formula  symmetry  case  lab value  method  remark  result
Ag2Li2Ta3NbO12  R3  -1.6% biaxial strain in the (0001) plane  -  GGA-PBEsol  -  lattice constant a 5.254 Å; c 28.09 Å; crystallographic density Dx 7.842 g/cc; nearest-neighbor distance averaged over all atoms 1.976 Å; distance from lithium to the closest atom in its first coordination shell 2.099 Å; longest Li bond length in the first coordination shell 2.251 Å
ordered Sn0.5Si0.5O2  P21/c  -  -  DFT-LDA  -  volume 10 Å³/atom
1T-HfSe2  P-3m1  at p = 2 GPa  HfSe2 (P-3m1) at ambient pressure: band gap 1.1 eV  DFT-LDA  doubtful: the gap is so narrow that the bands may be crossed or inverted  computed bandgap energy 0.1 eV
IrCoSi2  P4/mmm  -  -  PET-OMat-S (machine-learned potential)  doubtful: it relaxed to a cell whose proportions differ from the given one's by over 8%  frequency of the lowest Γ-point optical mode (negative values denote imaginary frequencies) 20.09 cm^-1
WMo3Ag2Pt2  Pmm2  -  -  PET-OMat-S (machine-learned potential)  -  bulk modulus K 222 GPa
In2Si2O7  C2/m  -  -  B3LYP  -  computed smallest direct gap 4.762 eV
RbK5Cl6  C2/m  +1.5% equibiaxial strain in (100)  -  GGA-PBEsol  -  longest Cl bond length in the first coordination shell 3.230 Å; (100) out-of-plane strain -1.629 %
NaVO2S  P4/mmm  -  -  PET-OMat-S (machine-learned potential)  -  volume 14 Å³/atom
TaMoSn2S8  Pmm2  -0.5% equibiaxial strain in (010)  -  r²SCAN+D3(BJ)  -  lattice constant a 3.405 Å; b-axis length 12.06 Å; c 6.129 Å; crystallographic density Dx 5.083 g/cc; nearest-neighbor distance averaged over all atoms 2.470 Å; distance from tantalum to the closest atom in its first coordination shell 2.463 Å
InAlS3  R32  -  -  PBE+D3  -  volume 20 Å³/atom
Cu3Al  P4/mmm  -4.5% uniaxial strain along [001]  -  GGA-PBE  -  volume 13 Å³/atom
ZrTi2N2O  I4mm  +0.5% equibiaxial strain in (100)  -  MACE-MPA-0 (machine-learned potential)  -  volume 11 Å³/atom
TiSnF8  -  two-dimensional (2D) nanosheet, biaxially strained in plane by +1%  -  LAK  -  computed bandgap energy 4.5 eV
Mg2CuZnS4  P4mm  -  -  GGA-PBE  -  volume 17 Å³/atom
ordered MgSn0.25Ge0.25Si0.5N2  P1  uniaxial [100] strain of +2.25%  -  GGA-PBE  -  volume 12 Å³/atom
Cd3ZnN  Pm-3m  -  -  PET-OMat-S (machine-learned potential)  -  volume 20 Å³/atom